| Formula | Space group | Case | Functional | Remark | Result | measured |
|---|---|---|---|---|---|---|
| Fe2Ni3Pt5 | C2/m | - | r2SCAN | - | N(E) within ~0.2 eV of E_F 0.723 states/eV per atom; degree of spin polarisation around E_F -53.68 %; largest atomic spin magnetic moment 3.245 μ_B | - |
| USn | R-3m | - | PBEsol | - | lowest optical-branch frequency at the BZ center (negative for an imaginary mode) 60.57 cm⁻¹ | - |
| MgMnRu2 | R-3m | - | r2SCAN | - | V/N 13.8 Å³/atom | - |
| sulfur(IV) oxide (SO2) | P4_2/mnm | - | HSE06+D3(BJ) | doubtful: it includes the strain energy of another functional's geometry | structural energy difference relative to the Aea2 form 1347 meV/atom | - |
| hafnium metal (Hf) | R-3m | - | PET-MAD-S 1.6 (machine-learned potential) | - | V/N 22.5 Å³/atom | Hf (P63/mmc): volume 22.35 Å³/atom (diffraction) |
| PbPtSr | P2_13 | +1.5% biaxial strain in the (001) plane | TASK | - | N(E) within ~0.4 eV of E_F 0.414 states/eV per atom | - |
| BeGa2N4Si | I-42m | - | PET-OMat-S (machine-learned potential) | - | lowest optical-branch frequency at the BZ center (negative for an imaginary mode) 214.5 cm⁻¹ | - |
| ilmenite-type cadmium metastannate | - | +1.2% uniaxial strain along [1-100] | HSE06 | - | theoretical band gap E_g 2.79 eV | unstrained CdSnO3 (ilmenite, R-3): band gap 3.07 eV |
| NiTa2Se6 | C2/m | - | r2SCAN+rVV10 | - | V/N 21.8 Å³/atom | - |
| In4SnTe4 | Pa-3 | - | rev-vdW-DF2 | doubtful: it includes the strain energy of another functional's geometry | formation energy from the elements -0.23 eV atom⁻¹ | - |
| CoFe2Mn3Ni2 | R3m | - | PET-OMat-S (machine-learned potential) | - | lowest optical-branch frequency at the BZ center (negative for an imaginary mode) 59.88 cm⁻¹ | - |
| Ge3Si2C | Cm | -2% biaxial strain in the (001) plane | r2SCAN | - | theoretical band gap E_g 0.00 eV | - |
| hexagonal LiO | P63/mmc | -1.5% uniaxial strain along [1-100] | HSE06+BSE | - | E_b (lowest direct exciton) 2.564 eV | - |
| Al8AsPS4 | Amm2 | - | MACE-MPA-0 (machine-learned potential) | - | formation energy from the elements -0.38 eV atom⁻¹ | - |
| Mn4PtPdNi2 | Cmmm | at 10 GPa | vdW-DF-cx | - | net magnetic moment μ 0.94 μB/atom | - |
| BaGe2O3 | C2/c | at 2 GPa | PBEsol | - | V/N 17.8 Å³/atom | - |